At the PW91 level, H3SiZr (space group Cmcm, no. 63) shows a calculated band gap of 0.00 eV.
At the vdW-DF2 level, Ir3Li4O8Ta (space group R-3m, no. 166) (using the Li4TaCo3O8 cell parameters) (remark: doubtful) shows a density of states within about 0.4 eV of the Fermi level of 0.477 states/eV per atom.
At the r2SCAN+rVV10 level, ceria (CeO2) shows a bulk modulus of 197 GPa. Experimentally, it has a bulk modulus of 230 GPa (fluorite).
According to GGA-PBE, C2SrV2 (space group P4mm, no. 99) (NM calculation) has a lattice constant a of 3.815 Å, a lattice constant c of 5.819 Å, a density of 4.186 g/cm³ and a mean distance to the nearest neighbour of 2.119 Å.
At the GGA-PBEsol level, Ti2CdSi (space group Pmmm) (+3.6% shear strain between [010] and [100]) shows a mean distance to the nearest neighbour of 2.703 Å, a shortest distance from Cd to its first shell of neighbours of 2.841 Å and a longest distance from Cd to its first shell of neighbours of 2.929 Å.
At the GGA-PBEsol level, In2N7Sc5 (space group C2/m, no. 12) (under biaxial strain of -2.25% in the (001) plane) shows a calculated band gap of 0.67 eV.
According to GGA-PBE, B3 AgCl (remark: without LO-TO splitting) has a highest zone-center phonon frequency of 121 cm-1. As measured, AgCl (Fm-3m) has a highest zone-centre phonon of 119 cm⁻¹ (25 K, far-infrared reflection).
At the LDA+SOC level, SnSb2Se2Te2 (space group R3m) (remark: doubtful: it includes the strain energy of another functional's geometry) shows a formation energy of -0.21 eV/atom.
According to GGA-PBE, tetragonal perovskite O3PbTi (under biaxial strain of +1.2% in the (100) plane) has an energy relative to the unstrained cell of 1.200 meV/atom and a mean in-plane stress, positive in tension of 1.266 GPa.
According to GGA-PBEsol, AlSb (space group Cmcm, no. 63) (+3% [010] uniaxial strain, lateral dimensions fixed) (remark: without LO-TO splitting) has a highest zone-center phonon frequency of 250 cm-1. As measured, unstrained AlSb (F-43m) has a highest zone-centre phonon of 319 cm⁻¹ (infrared reststrahlen reflectivity).
According to GGA-PBE, NbO4V (space group Cmmm, no. 65) has a longest distance from Nb to its first shell of neighbours of 2.014 Å.
According to GGA-PBEsol, InSb (space group P63mc, no. 186) (using the GaSb cell parameters) has a calculated smallest direct gap of 0.514 eV. Experimentally, unstrained InSb (ZnS type, F-43m) has a band gap of 0.17 eV (298 K).
At the revPBE+D3(BJ) level, beta′-CuZn (2.5 GPa) shows a density of states within about 0.2 eV of the Fermi level of 0.248 states/eV per atom, a mean Fermi velocity of 13.49 10⁵ m/s, a Drude plasma energy (mean over directions) of 9.662 eV and a resistivity times mean free path, ρλ (mean over directions) of 7.169 10⁻¹⁶ Ω m².
According to PET-OMAD-S (machine-learned potential), AsNb3P2 (space group C2, no. 5) (under biaxial strain of -0.8% in the (001) plane) has an energy relative to the unstrained cell of 2.509 meV/atom and a mean in-plane stress, positive in tension of -3.176 GPa.
According to PET-MAD-S 1.6 (machine-learned potential), C3Si5 (space group Pm, no. 6) (+2% [100] uniaxial strain) has an energy relative to the unstrained cell of 4.339 meV/atom and a uniaxial stress, positive in tension of 5.647 GPa.
According to GGA-PBE, a sheet of Hg3Ga3Se2STe3 (remark: doubtful) has a work function of 5.02 eV.
According to PBE0, CuS3Ta (space group Pnma, no. 62) (under biaxial strain of -1.2% in the (001) plane) (remark: doubtful: the step to a band edge, which was taken from another method's bands, may not hold here) has a calculated smallest direct gap of 1.771 eV. Experimentally, unstrained CuS3Ta (Pnma) has a band gap of 1.24 eV (photoluminescence).
According to GGA-PBEsol, GeSi9 (space group R3m, no. 160) has a formation energy of 0.00 eV/atom.
According to r²SCAN, Na2NbNi3O8 (space group R-3m, no. 166) has a largest spin moment on one atom of 1.050 μB.
According to DFT-LDA, CaMnO3 (space group Pnma) (no spin) (remark: doubtful: it includes the strain energy of another functional's geometry) has an energy relative to the ferromagnetic start of 563.5 meV per Mn atom.
At the r²SCAN level, alpha-CuInSe2 (remark: doubtful: so small a gap may close between the k-points) shows a calculated band gap of 0.05 eV. Experimentally, it has a band gap of 1.0 eV (chalcopyrite, direct).
According to SevenNet-l3i5 (machine-learned potential), BaHfO6SnSr (space group F-43m, no. 216) has a formation energy of -2.79 eV/atom.
According to DFT-LDA, AsGa2P (space group P3m1, no. 156) (17% unlike-species pairs, P3m1 ordering) has a formation energy of -0.36 eV/atom.
At the r2SCAN+D3(BJ) level, PtSe4Zr (space group P2/m, no. 10) (1 GPa) shows a lattice constant a of 5.950 Å, a lattice constant b of 3.748 Å, a lattice constant c of 6.117 Å, a density of 7.336 g/cm³, a mean distance to the nearest neighbour of 2.569 Å and a shortest distance from Se to its first shell of neighbours of 2.537 Å.